First-principles data

tetragonal Rb2Cu2TiS4 (P42/mcm), +0.5% biaxial strain in the (001) plane / DFT (PBEsol) / atomic volume 22 Å3/atom; vs expt.: unstrained Rb2Cu2TiS4 (P42/mcm): volume 22.95 Å³/atom (153 K, diffraction)
rhombohedral W6Cu7 (R-3m) / r2SCAN meta-GGA / atomic volume 13 Å3/atom
monoclinic MgAg2SiSSe3 (Cm) / HSE06 hybrid DFT / atomic volume 24 Å3/atom
hexagonal CsZnP (P-6m2), -0.8% uniaxial strain along [1-100] / r2SCAN0+SOC / atomic volume 28 Å3/atom
hexagonal SiP2O7 (P63/m), -2% biaxial strain in the (0001) plane / DFT (PBEsol) / atomic volume 11 Å3/atom; vs expt.: unstrained SiP2O7 (P21/c): volume 11.01 Å³/atom (diffraction)
monoclinic ordered In0.5Ga0.5P0.5As0.5 (Cm), +3% uniaxial strain along [001] / MACE-MPA-0 (machine-learned potential) / atomic volume 26 Å3/atom
monoclinic RuO4 (C2/c), at 1.5 GPa / rev-vdW-DF2 / atomic volume 14 Å3/atom
tetragonal Cu5PO4Te (P4/nmm) / r2SCAN+D4 / atomic volume 13 Å3/atom
tetragonal Cs2TeO2F4 (I4/mmm) / TPSS / atomic volume 23 Å3/atom
rhombohedral InGa4N2As3 (R3m), +2.4% uniaxial strain along [11-20] / N12 / atomic volume 19 Å3/atom
trigonal Sr3Al3Ge2NbO14 (P321) / r2SCAN meta-GGA / atomic volume 13 Å3/atom
trigonal Mg2Hg4SSe5 (P3m1), -3% biaxial strain in the (0001) plane / DFT (PBEsol) / atomic volume 27 Å3/atom
trigonal Ga6NP5 (P3m1) / DFT (PBEsol) / atomic volume 19 Å3/atom
tetragonal BaCaSb (P4/nmm) / PBEsol+D3(BJ) / atomic volume 34 Å3/atom
tetragonal LuNb2Al4 (I4/mmm), +1% biaxial strain in the (001) plane / r2SCAN meta-GGA / atomic volume 18 Å3/atom
TaZr4W5 (P4/mmm) / PET-MAD-S 1.6 (machine-learned potential) / atomic volume 18 Å3/atom